1. Ga₂Al₂N₃As (Cmm2), cell parameters taken from Ga₂Al₂N₃P: DFT-LDA calculated E_gap 0.0 eV
2. Bi₄Se₃STe₂ (Pm): HSE06+D3(BJ) conduction-band effective mass 0.15 m₀
3. ordered Si₀.₅Ge₀.₁₂₅Sn₀.₃₇₅ (Pmm2), (010) in-plane biaxial strain of +0.8%: vdW-DF3-opt1 near-Fermi-level density of states (DOS, window half-width ≈ 0.2 eV) 0.042 states/eV per atom
4. ZnCdSSe (Cm), +1% biaxial strain in the (001) plane, other dimensions held: DFT-LDA calculated E_gap 0.8 eV [experimental value: Cd0.5Zn0.5S0.5Se0.5 (wurtzite, P63mc): band gap = 2.45 eV (film, 300 K, optical transmission)]
5. TiFeO₃ (Amm2): PBEsol+DMFT largest persistent d-electron local moment in the paramagnet 3.800 μB, largest instantaneous d-electron local moment 3.833 μB
6. CaPdAgZn (R3m): WC enthalpy of formation -0.4 eV atom⁻¹
7. MgPtPdSn (F4̄3m): DFT-LDA V/N 16 Å³/atom
8. CoSr2I6 (C2/m): DFT (PBEsol) calculated E_gap 0.0 eV
9. Ir₂SbAsSe₂ (P2₁): r2SCAN+D3(BJ)-ATM mean high-frequency relative permittivity 15.78, direction-averaged n(0) 3.972
10. CdSiP₂ chalcopyrite, (001) in-plane biaxial strain of -0.5%: PET-OMat-S (machine-learned potential) κ_l,avg (300 K) 12.21 W m-1 K-1, κ_lat ⊥ c at 300 K 12.53 W m-1 K-1, c-axis lattice thermal conductivity at 300 K 11.58 W m-1 K-1, κ_l,avg (300 K, no isotope scattering) 12.57 W m-1 K-1 [experimental value: unstrained CdSiP2 (I-42d): thermal conductivity = 13.6 W/(m K) (295 K); unstrained CdSiP2 (chalcopyrite, I-42d): thermal conductivity = 13.6 W/(m K) (single crystal)]
11. ordered Al₁.₅In₀.₅S₃ (Cm): r2SCAN meta-GGA min. Al–1NN distance 2.206 angstrom, distance from Al to its farthest first-shell neighbor 2.320 angstrom
12. GeSe₂ (P3₁21): WC (remark: without LO-TO splitting) highest Γ-point phonon frequency 273 cm⁻¹
13. TiNi₂Sn (Fm3̄m): DFT (PBEsol) V/N 14 Å³/atom [experimental value: volume = 14.11 Å³/atom (diffraction)]
14. Zr₂CoNi (P2₁/m), external pressure of 8 GPa: r2SCAN-L near-Fermi-level density of states (DOS, window half-width ≈ 0.2 eV) 0.798 states/eV per atom
15. BaBiAsO₆ (P312): r2SCAN+D3(BJ) (remark: without LO-TO splitting) highest Γ-point phonon frequency 663 cm⁻¹
16. Ba₃MgAg₂ (P4/mmm): PET-MAD-S 1.6 (machine-learned potential) K_0 25 GPa
17. LaHgAsO (P4/nmm): HSE06 hybrid DFT V/N 21 Å³/atom
18. V₃AlC₂ (P6₃/mmc): MS0 enthalpy of formation -0.5 eV atom⁻¹
19. Ti₃SeS₅ (P31m): DFT-LDA (remark: doubtful: it includes the strain energy of another functional's geometry) ΔH_mix relative to TiSe₂ (P3̄m1) and TiS₂ (P3̄m1) 0.276 meV/atom
20. Sc3Ni2Ga (P4/mmm): HSE06 hybrid DFT elastic modulus C33 181.8 GPa, elastic modulus C44 58.15 GPa, ν_VRH 0.261, polycrystalline longitudinal elastic wave velocity v_l 5.816 km s⁻¹, polycrystalline transverse sound velocity 3.309 km s⁻¹, Debye characteristic temperature from elastic data 427.9 K
21. scheelite-type YAsO₄: DFT (PBEsol) enthalpy of formation -2.5 eV atom⁻¹
22. AgAl₅ (C2/m): EAM (force field) V/N 17 Å³/atom
23. Na₂TlPO₄ (Imm2): r2SCAN meta-GGA V/N 15 Å³/atom
24. MgZn2SeTeS (Cm): DFT (PBEsol) VRH shear modulus G 21.52 GPa, polycrystalline Young's modulus (Hill) 57.19 GPa, ν_VRH 0.329, polycrystalline longitudinal elastic wave velocity v_l 4.332 km s⁻¹, polycrystalline transverse sound velocity 2.188 km s⁻¹
25. Hf4Al (I4/m): DFT (PBEsol) elastic modulus C33 150.2 GPa, elastic modulus C44 72.58 GPa, Drude plasma energy ħω_p averaged over directions 3.629 eV, ab-plane unscreened plasma frequency 3.554 eV, Drude plasma energy ħω_p along the c axis 3.776 eV, bulk resistivity × MFP, directional mean 11.71 10⁻¹⁶ Ω m²
26. Ag₂ZnSiSe₃S (P1): r2SCAN meta-GGA enthalpy of formation -0.5 eV atom⁻¹
27. Ca3WO6 (P21/c), +2.4% biaxial strain in the (100) plane, other dimensions held: HSE06 hybrid DFT calculated E_g^dir 4.916 eV, energy relative to the unstrained structure 13.39 meV/atom, average of the two in-plane principal stresses (tension taken as positive) 6.551 GPa
28. YZn₂Al₂ (I4/mmm): r2SCAN meta-GGA V/N 18 Å³/atom
29. Li2Cd2PSb (R3m): AM05 (remark: without LO-TO splitting) highest Γ-point phonon frequency 319 cm⁻¹
30. MgCu2GeTe4 (I-42m), at 4 GPa: r2SCAN meta-GGA V/N 27 Å³/atom
31. zinc-blende CdTe (F4̄3m), +3.38% [001]/[110] shear strain: r2SCAN meta-GGA energy relative to the unstrained structure 2.496 meV/atom, shear stress σ_s 0.671 GPa
32. FeMo₃Al₂ (P3m1): LAK (remark: not the ground state; doubtful) near-Fermi-level density of states (DOS, window half-width ≈ 0.4 eV) 0.521 states/eV per atom, spin polarization near the Fermi level 5.65 %, largest atomic spin magnetic moment 2.855 μB